| crystal | symmetry | case | functional | remark | result | lab value |
|---|---|---|---|---|---|---|
| AcVO4 | I41/amd, tetragonal | - | r2SCAN+U | - | density 5.79 g/cm³; energy above competing phases -241 meV/atom | - |
| CoVSiO5 | Cc, monoclinic | - | r2SCAN+U | - | energy above competing phases 43 meV/atom | - |
| Ba2LaPuO6 | P21/c, monoclinic | - | r²SCAN | - | density 7.19 g/cm³; energy above competing phases -49 meV/atom; cohesive energy 6.13 eV/atom | - |
| GdYI5Br | P1, triclinic | - | r2SCAN+rVV10 | - | energy of formation -1.62 eV/atom | - |
| TlFeO2 | R32, rhombohedral | - | r²SCAN | - | volume 16.0 Å³/atom | - |
| zirconia (ZrO2) | C2/m, monoclinic | - | r²SCAN | - | volume 14.8 Å³/atom | ZrO2 (P21/c): volume 11.88 Å³/atom (diffraction) |
| MnCoPtGe | F-43m, cubic | - | r²SCAN | - | largest atomic moment 3.84 μB; magnetisation 1.27 T; size of the spin polarisation at Fermi level 100 %; lead of parallel spins over the best other order 161.7 meV per magnetic atom | - |
| ordered Cs0.5Li0.5I | P4/nmm, tetragonal | - | HSE | - | calculated band gap 4.47 eV | - |
| BaZn2Ge2 | I4/mmm | - | r2SCAN+rVV10 | - | volume 21.3 Å³/atom | - |
| YScH2Br4 | Pm, monoclinic | - | r2SCAN+rVV10 | - | density 4.57 g/cm³; energy above competing phases 11 meV/atom; cohesive energy 4.03 eV/atom | - |
| Cs2NaGaP2 | Ibam | - | r2SCAN+rVV10 | - | volume 28.6 Å³/atom | - |
| Sr2CaRhO6 | P21/c, monoclinic | - | r²SCAN | - | calculated band gap 0.51 eV | - |
| AgCo2Cl6 | C2/m | - | r2SCAN+U | - | energy of formation -0.86 eV/atom | - |
| ScMoF6 | P-6, hexagonal | - | r²SCAN | - | density 3.56 g/cm³; energy above competing phases 109 meV/atom; cohesive energy 5.18 eV/atom | - |
| β-sodium aluminate | - | - | HSE | - | calculated least direct gap 5.74 eV | - |
| RbMnAs | P4/nmm, tetragonal | - | GGA-PBE | - | net moment 0.00 μB/atom | - |
| Cs2MgVF6 | Fm-3m, cubic | - | r2SCAN+U | - | calculated band gap 3.68 eV | - |
| lacunar spinel GeV4S8 | - | - | r²SCAN | the magnetic order is undecided | largest atomic moment 1.38 μB; magnetisation 0.00 T | ordered moment 0.5 μB (for V, neutron diffraction) |
| BiAs2Te3I3 | P31m, trigonal | - | r²SCAN | - | calculated least direct gap 1.51 eV | - |
| lithium cuprate (Li2CuO2) | Immm, orthorhombic | - | r²SCAN | - | density 3.73 g/cm³ | density 3.68 g/cm³ (single crystal, X-ray diffraction) |
| FeBe5 | P-3m1, trigonal | - | r²SCAN | - | bulk modulus 132 GPa | - |
| Ag3F8 | P-1, triclinic | - | HSE | - | energy of formation -1.03 eV/atom | - |
| kesterite copper zinc germanium sulfide | I-4, tetragonal | - | HSE | - | calculated band gap 1.95 eV | band gap 1.85 eV (kesterite, direct) |
| LiTiP2Se6 | C2, monoclinic | double counting: following, kelvin: 600 | PBEsol+DMFT at 600 K | - | magnetic ions' share of the states at the poorer edge of that gap 0.0 % | - |